Calculated properties

FeBaS<sub>2</sub>O<sub>8</sub> [P-3m1] (ε_[0001] = +0.75%, uniaxial) was studied in DFT-HSE06, where its lattice parameter along the a axis equals 5.210 Å, its unit-cell edge length c equals 7.499 Å, its ρ equals 3.630 g/cm³, its mean nearest-neighbour distance equals 1.641 Å, its shortest Ba–X distance (X in the first shell) equals 2.878 Å and its maximum distance from Ba to its first-shell neighbors equals 3.041 Å. As measured, unstrained CdO (Fm-3m) has a volume of 12.95 Å³/atom (diffraction). wurtzite cadmium oxide [P6<sub>3</sub>mc] (ε_[11-20] = +1%, uniaxial) was studied in DFT (LDA), where its atomic volume equals 15.4 Å³/atom. La<sub>6</sub>C<sub>2</sub>InSb [Fm-3m] was studied in MACE-MPA-0 (machine-learned potential), where its polycrystalline longitudinal elastic wave velocity v<sub>l</sub> equals 3.712 km/s, its v<sub>t</sub> (polycrystal) equals 2.014 km/s and its Debye temperature derived from elastic moduli equals 222.1 K. Tl5Br4I [C2/m] was studied in DFT-r2SCAN (remark: doubtful), where its m<sub>e</sub>* equals 0.33 m_e. Experimentally, unstrained NbSe2 (P-6m2) has a volume of 22.24 Å³/atom (diffraction). NbSe2 [P63/mmc] (-2% biaxial strain in the (0001) plane) was studied in GFN1-xTB (tight binding), where its atomic volume equals 16.9 Å³/atom. Within DFT-r2SCAN, AlIn<sub>2</sub>TiO<sub>6</sub> [R3] (under biaxial strain of -2% in the (0001) plane) is found to have a density of states within about 0.2 eV of the Fermi energy of 0.451 states/eV per atom, a spin polarisation near the Fermi level of 95.67 %, a largest atomic spin magnetic moment of 0.803 μ_B, a strain energy of 11.77 meV/atom and an average of the two in-plane principal stresses (tension taken as positive) of -8.326 GPa. HgCoS2 [R-3m] was studied in DFT-PBEsol, where its ρ equals 7.574 g/cm³, its mean nearest-neighbour distance equals 2.308 Å, its lattice parameter along the a axis equals 3.340 Å and its unit-cell edge length c equals 22.04 Å. Ge<sub>3</sub>Cl<sub>2</sub>Br<sub>4</sub> [P-3m1] was studied in rev-vdW-DF2, where its m<sub>e</sub>* equals 0.42 m_e. OsBaF<sub>6</sub> [R-3m] (at 2.5 GPa) was studied in DFT-HSE06, where its magnetic moment equals 0.25 μ_B/atom. Au<sub>2</sub>AgCsSe<sub>2</sub> [C2/c] was studied in SevenNet-l3i5 (machine-learned potential), where its atomic volume equals 35.4 Å³/atom. Within DFT-r2SCAN, Ti<sub>4</sub>Si<sub>3</sub>O [Cmmm] is found to have a formation enthalpy of -0.82 eV atom⁻¹. MnLiK<sub>2</sub>H<sub>6</sub> [P-3m1] was studied in PET-OMat-S (machine-learned potential) (remark: without LO-TO splitting), where its highest Γ-point phonon frequency equals 1587 1/cm.